{"compound": "In4PAs3", "space_group": "Pc", "method": "DFT-LDA", "atomic volume [Å^3/atom]": 26.9}
{"compound": "Ni4In3Al3", "space_group": "P2/m, monoclinic", "system": "+1.2% uniaxial strain parallel to [100]", "method": "DFT (PBE)", "first-shell Ni bond distance (max.) [Å]": 2.821, "average transverse strain [%]": -0.303}
{"compound": "sinoite (Si2N2O)", "system": "+1% biaxial strain parallel to (001)", "method": "DFT (PBEsol)", "unit-cell parameter a [Å]": 9.020, "length of lattice vector b [Å]": 5.576, "lattice parameter c [Å]": 4.853, "density [g/cm³]": 2.726, "avg. NN distance rNN [Å]": 1.675, "shortest O–neighbor distance in the first coordination shell [Å]": 1.639, "experimental value": "Si2N2O (Cmc21): a = 8.871, b = 5.491, c = 4.85 Å (diffraction, on the paper's own axes); unstrained Si2N2O (sinoite, Cmc21): density = 2.84 g/cm³ (calculated density)"}
{"compound": "Sn3Ge3N8", "space_group": "R-3m, rhombohedral", "method": "PET-OMAD-S (machine-learned potential)", "GH [GPa]": 132.4, "polycrystalline Young's modulus (Hill) [GPa]": 324.7, "elastic modulus C11 [GPa]": 391.4, "elastic modulus C12 [GPa]": 119.5, "elastic modulus C13 [GPa]": 81.87, "elastic modulus C33 [GPa]": 432.5}
{"compound": "MnTe", "space_group": "P63/mmc", "system": "-1.5% biaxial strain in the (0001) plane", "method": "DFT (PBE)", "remark": "doubtful: the result may owe much to the strain of another method's geometry", "average DOS within approximately ±0.2 eV of the Fermi level [states/eV per atom]": 0.370, "mean Fermi velocity ⟨vF⟩ [10⁵ m/s]": 3.083, "maximum local spin moment [μ_B]": 3.676, "experimental value": "MnTe (P63/mmc): ordered moment = 4.62 μB (for Mn, at 2 K, by neutron diffraction, on a single crystal)"}
{"compound": "Li2Pd3TeO8", "space_group": "R-3m, rhombohedral", "method": "DFT (PBE)", "average DOS within approximately ±0.4 eV of the Fermi level [states/eV per atom]": 0.467}
{"compound": "AlIn2GaAs4", "space_group": "P-42m, tetragonal", "system": "-0.8% uniaxial strain parallel to [001]", "method": "SevenNet-l3i5 (machine-learned potential)", "remark": "without LO-TO splitting", "highest phonon wavenumber at q = 0 (without LO–TO splitting) [cm^-1]": 310}
{"compound": "Na3LiS4", "space_group": "P-3m1", "system": "-1.2% biaxial strain in the (0001) plane", "method": "vdW-DF-cx", "average electron effective mass [m_0]": 0.59}
{"compound": "TiN", "space_group": "P6_3/mmc, hexagonal", "method": "DFT (r2SCAN)", "average DOS within approximately ±0.2 eV of the Fermi level [states/eV per atom]": 0.353}
{"compound": "Ti3Co3SnSi2", "space_group": "P-62m, hexagonal", "method": "DFT (r2SCAN)", "average DOS within approximately ±0.2 eV of the Fermi level [states/eV per atom]": 0.725}
{"compound": "TaCo2", "space_group": "Fd-3m, cubic", "system": "-1% biaxial strain parallel to (111)", "method": "DFT (PBEsol)", "unit-cell parameter a [Å]": 6.608, "density [g/cm³]": 13.76, "avg. NN distance rNN [Å]": 2.462, "shortest Ta–neighbor distance in the first coordination shell [Å]": 2.727, "first-shell Ta bond distance (max.) [Å]": 2.874, "experimental value": "unstrained TaCo2 (α, MgZn2 type, P63/mmc): density = 12.73 g/cm³ (X-ray density, X-ray diffraction); unstrained TaCo2 (β, C15 Cu2Mg type, Fd-3m): a = 6.72 Å (high-temperature phase)"}
{"compound": "HgZnSe2", "space_group": "P3m1, trigonal", "system": "P3m1 atomic arrangement with 12% mixed pairs", "method": "DFT (r2SCAN)", "E_rel (reference: P3m1 ordering, 25% unlike pairs) [meV per atom]": -1.232}
{"compound": "Cu2GaScO4", "space_group": "P-3m1", "method": "DFT (PBEsol)", "unit-cell parameter a [Å]": 3.092, "lattice parameter c [Å]": 11.39, "density [g/cm³]": 5.383, "avg. NN distance rNN [Å]": 1.884, "shortest O–neighbor distance in the first coordination shell [Å]": 1.820, "first-shell O bond distance (max.) [Å]": 2.032}
{"compound": "Cd2SeTe", "space_group": "P-4m2", "method": "HSE06@PBE", "calculated bandgap [eV]": 1.22}
{"compound": "WRuO4", "space_group": "Cmmm", "system": "-0.75% biaxial strain in the (100) plane", "method": "DFT (PBE)", "atomic volume [Å^3/atom]": 10.9}
{"compound": "Li4NbCu3O8", "space_group": "C2/m, monoclinic", "method": "DFT (PBEsol)", "shortest O–neighbor distance in the first coordination shell [Å]": 1.907, "first-shell O bond distance (max.) [Å]": 2.163}
{"compound": "CaAl2ZrO6", "space_group": "R32, rhombohedral", "method": "DFT (PBE)", "remark": "doubtful", "average electron effective mass [m_0]": 1.41}
{"compound": "Ru", "space_group": "Im-3m, cubic", "method": "DFT (r2SCAN)", "average DOS within approximately ±0.2 eV of the Fermi level [states/eV per atom]": 1.847, "mean Fermi velocity ⟨vF⟩ [10⁵ m/s]": 3.891}
{"compound": "Fe7Ni", "space_group": "Im-3m, cubic", "system": "ε = +3% along [110], all other strain components zero", "method": "DFT (PBE)", "total magnetic moment per atom [μB per atom]": 2.32}
{"compound": "SiGe", "space_group": "I-4m2, tetragonal", "system": "-0.8% biaxial strain parallel to (001)", "method": "GFN1-xTB (tight binding)", "E(ε) − E(0) [meV per atom]": 1.142, "average in-plane stress (tensile positive) [GPa]": -0.997}
{"compound": "BaPb2S3", "space_group": "P-3m1, trigonal", "method": "RPBE", "remark": "doubtful", "directionally averaged hole effective mass (harmonic mean) [m_0]": 0.274}
{"compound": "α-GeSe", "space_group": "Pnma", "method": "HSE06@PBE", "calculated lowest direct band-gap energy E_dir [eV]": 1.420, "experimental value": "smallest direct gap = 1.21 eV (orthorhombic layered, 300 K, photoreflectance)"}
{"compound": "3R-WS2", "system": "+1.6% uniaxial strain parallel to [11-20]", "method": "PBE+D3(BJ)", "lowest ω_opt(Γ) (< 0 if imaginary) [cm^-1]": 293.1, "average electronic part of the relative permittivity": 11.90, "long-wavelength refractive index n∞ averaged over polarisation directions": 3.449, "experimental value": "unstrained WS2 (3R, R3m): electronic permittivity = 19 (in the basal plane, 298 K, derived from reflectance at 0.83 um); unstrained WS2 (layered, uniaxial, P63/mmc): refractive index = 2.44 (at 1550 nm, along c, spectroscopic ellipsometry)"}
{"compound": "InGaPAs", "space_group": "P3m1, trigonal", "system": "-2% uniaxial strain parallel to [0001]", "method": "HSE06@PBE", "calculated bandgap [eV]": 0.79}